Simulation summary

With HSE06, we obtain for MgPbLi2O4 in I-4m2, #119 a calculated minimum direct band gap of 3.11 eV, a calculated E_gap with SO coupling of 2.53 eV and a calculated lowest direct energy gap with spin–orbit effects of 3.13 eV.
Calculations on AgCs4IBr2 in P2/m, #10 with HSE06 yield a calculated minimum direct band gap of 2.66 eV, a calculated E_gap with SO coupling of 2.54 eV and a calculated lowest direct energy gap with spin–orbit effects of 2.65 eV.
Calculations on K3SiNO3F6 in P6_3/mmc, #194 with HSE06 yield a calculated minimum direct band gap of 5.58 eV and a calculated E_gap with SO coupling of 5.58 eV.
With r2SCAN, we obtain for AuRb3F8 in P6_3mc, #186 a calculated minimum direct band gap of 0.45 eV and a calculated E_gap with SO coupling of 0.44 eV.
With HSE06, we obtain for C4H14B5NO11 in P-1, #2 a calculated minimum direct band gap of 7.02 eV and a calculated E_gap with SO coupling of 7.02 eV.
Calculations on C8H4F4N2O in P-1 with HSE06 yield a calculated minimum direct band gap of 4.83 eV and a calculated E_gap with SO coupling of 4.59 eV.
Calculations on Cu3Ho2RbS5 in Cmcm, #63 with HSE06 (remark: 4f levels left out) yield a calculated minimum direct band gap of 2.51 eV.
With r2SCAN+rVV10, we obtain for K2Pb2SeS2 in C2/m a calculated minimum direct band gap of 1.33 eV and a calculated E_gap with SO coupling of 0.95 eV.
With HSE06, we obtain for AlBa2SiP in P2_1/m, #11 a calculated minimum direct band gap of 0.90 eV and a calculated E_gap with SO coupling of 0.64 eV.
Calculations on cubic CuLaO3 with HSE06 yield a calculated minimum direct band gap of 2.27 eV.
Calculations on TlPu2Cl6 in P-31m with HSE06 yield a calculated minimum direct band gap of 0.58 eV.
With r2SCAN, we obtain for Zn4RbAs3 in R-3m, #166 a calculated minimum direct band gap of 0.29 eV. When Zn4RbAs3 (P4/mmm) is measured, the band gap is 0.58 eV (polycrystal, Arrhenius fit of intrinsic resistivity above 595 K).
With HSE06, we obtain for Ru3V2Ge2 in R3m, #160 a calculated minimum direct band gap of 1.52 eV, a calculated E_gap with SO coupling of 0.77 eV and a calculated lowest direct energy gap with spin–orbit effects of 1.49 eV.
With HSE06, we obtain for La3OS3 in Pnma, #62 a calculated minimum direct band gap of 0.42 eV.
With HSE06, we obtain for Ra4ZrRu3O12 in R-3m a calculated minimum direct band gap of 1.44 eV.
With HSE06, we obtain for PuNiCl6 in C2/m, #12 a calculated minimum direct band gap of 2.50 eV.